Simulation summary

Au<sub>4</sub>CoSn<sub>2</sub>S<sub>7</sub> (space group No. 5)
functional: PBEsol
remark: not the ground state
E<sub>form</sub>: -0.14 eV/atom

Hf<sub>2</sub>TeSe (space group No. 187)
functional: HSE06
electronic density of states near the Fermi level (within about 0.2 eV): 0.224 states/eV per atom
average Fermi velocity: 5.462 10⁵ m/s

ZrNi<sub>2</sub>Cd<sub>5</sub> (space group No. 139), in the unit cell of ZrNi<sub>2</sub>Al<sub>5</sub>
functional: PBEsol+DMFT
max. long-lived d moment (PM state): 0.034 μ_B
max. d-shell μ<sub>inst</sub>: 0.833 μ_B
quasiparticle mass enhancement factor m*/m<sub>b</sub>: 1.078

CO<sub>2</sub> (space group No. 62), at p = 3 GPa
functional: PET-MAD-S 1.6+D3(BJ) (machine-learned potential)
lowest zone-center optical phonon frequency (negative if imaginary): 60.71 cm-1

GaAlSe3 (space group Cmc21), -1% uniaxial strain along [001]
functional: PET-OMat-S+D3(BJ) (machine-learned potential)
cell volume per atom: 23.1 Å³ per atom

Pb<sub>2</sub>ZnSSe<sub>2</sub> (space group No. 36)
functional: HLE16
conduction-band effective mass: 0.38 m0

L12 Fe3Pt (space group Pm-3m)
functional: PBEsol
cell volume per atom: 12.4 Å³ per atom
observed: volume 14.49 Å³/atom (diffraction)

MnFeNi<sub>4</sub>Ga<sub>2</sub> (space group No. 123), under uniaxial strain of +1% in the [001] direction
functional: AM05
spin polarization near the Fermi level: -53.56 %
highest spin magnetic moment among all atomic sites: 3.281 μ_B

Zr8Co2N (space group C2/m), +1.2% uniaxial strain along [010]
functional: SevenNet-0 (machine-learned potential)
E<sub>strain</sub>: 0.635 meV per atom
uniaxial stress (tension positive): 0.903 GPa

Cs₂NaRhF₆ (space group #225)
functional: HSE06
E<sub>form</sub>: -2.57 eV/atom

In<sub>2</sub>Al<sub>5</sub>P<sub>6</sub>As (space group No. 160), -0.75% (11-20) biaxial strain
functional: PBEsol
m<sub>h</sub>* (harmonic average over directions): 0.328 m0
E<sub>strain</sub>: 1.234 meV per atom
half-trace of the in-plane stress tensor (compression negative): -1.174 GPa

CuCdAlTe<sub>3</sub> (space group No. 8)
functional: PET-MAD-S 1.6 (machine-learned potential)
bulk elastic modulus: 47 GPa

half-Heusler ScNiSb (space group F-43m)
functional: SevenNet-0 (machine-learned potential)
longitudinal wave velocity of the polycrystalline aggregate: 4.605 km/s
polycrystalline transverse sound velocity: 2.190 km/s
θ<sub>D</sub>^el: 274.1 K

TiV2N (space group P4/nmm)
functional: r²SCAN+SOC
electronic density of states near the Fermi level (within about 0.2 eV): 0.715 states/eV per atom

RbFeO<sub>6</sub>I (space group No. 149), at p = 10 GPa
functional: revPBE0
calculated energy band gap: 4.04 eV

CuAlBr4 (space group I-4)
functional: r2SCAN
c<sub>33</sub>: 23.25 GPa
c<sub>44</sub>: 12.34 GPa
VRH Poisson's ratio: 0.217
longitudinal wave velocity of the polycrystalline aggregate: 2.310 km/s
polycrystalline transverse sound velocity: 1.389 km/s
θ<sub>D</sub>^el: 148.0 K

NbCo2Si (space group Fm-3m)
functional: HSE06
cell volume per atom: 12.6 Å³ per atom

ZrGaAl2 (space group P4/mmm)
functional: PBEsol
remark: without LO-TO splitting
maximum zone-center phonon frequency (no LO-TO splitting): 318 cm-1

2H-WTe<sub>2</sub>, at p = 4 GPa
functional: DD-RSH-CAM
calculated energy band gap: 0.94 eV
observed: WTe2 (1T'): band gap 0.06 eV (monolayer, film, epitaxial, approximate, spin-orbit gap, STS and ARPES)

CsRbBr<sub>2</sub>Cl<sub>4</sub> (space group No. 166)
functional: r2SCAN
E<sub>form</sub>: -1.28 eV/atom

cubic NaNbO<sub>3</sub>, at p = 4 GPa
functional: PBEsol
lowest zone-center optical phonon frequency (negative if imaginary): -158.4 cm-1

MgTe<sub>2</sub>O<sub>5</sub> (space group No. 15)
functional: HSE06
calculated lowest direct bandgap: 3.901 eV

Nb2 S1 Se1 Te2 (space group #156)
functional: r²SCAN+SOC
electronic density of states near the Fermi level (within about 0.4 eV): 0.728 states/eV per atom

WFe<sub>2</sub>Pt (space group No. 119)
functional: TASK
electronic density of states near the Fermi level (within about 0.2 eV): 0.571 states/eV per atom
average Fermi velocity: 3.180 10⁵ m/s
spin polarization near the Fermi level: -23.13 %
highest spin magnetic moment among all atomic sites: 2.739 μ_B